First-principles data

Within GW (G₀W₀@PBEsol), PdTiSi (F-43m) is found to have a computed bandgap energy of 0.96 eV.
ordered Ga0.5Al0.5N (R-3m) (+1.6% strain along the [0001] axis, no transverse cell relaxation) was studied in HSE06@PBE, where its computed bandgap energy equals 3.40 eV.
D019 AlLa3 was studied in DFT (PBEsol), where its computed bandgap energy equals 0.00 eV. Measurements on AlLa3 (P63/mmc) find a band gap of 0 eV (a metal, no gap).
CuRu (P-6m2) was studied in WC, where its computed bandgap energy equals 0.00 eV.
hexagonal Na3Sb (P63/mmc) (+2% biaxial strain in the (0001) plane) was studied in DFT-LDA, where its computed bandgap energy equals 0.44 eV. As measured, Na3Sb (hexagonal, P63/mmc) has a band gap of 1.1 eV (n-type photocathode).
wurtzite zinc(II) selenide was studied in HSE06@PBE, where its computed bandgap energy equals 2.36 eV. In the lab, ZnSe (P63mc) shows a band gap of 2.83 eV (wurtzite, 300 K, direct).
Within DFT (PBEsol), B1 lithium hydride is found to have a computed bandgap energy of 2.73 eV.
YNi2B2C (I4/mmm) (-3% biaxial strain in the (001) plane, other dimensions held) was studied in DFT (PBEsol), where its computed bandgap energy equals 0.00 eV. Experiment gives unstrained YNi2B2C (I4/mmm) a band gap of 0 eV (a metal, no gap).
Within GW (G₀W₀@PBE), antifluorite dilithium selenide (Fm-3m) (-1% uniaxial deformation along [111]) is found to have a computed bandgap energy of 4.37 eV.
Within PBE0@PBE, calcia is found to have a computed bandgap energy of 6.36 eV. Measurements on it find a band gap of 7.0 eV (NaCl type, approximate value).
AlYN2 (P3m1) (biaxially strained by +3% in the (0001) plane) was studied in HSE06@PBE, where its computed bandgap energy equals 2.78 eV.
Within DFT (PBEsol), Al2InAs3 (I-4m2) is found to have a computed bandgap energy of 0.99 eV.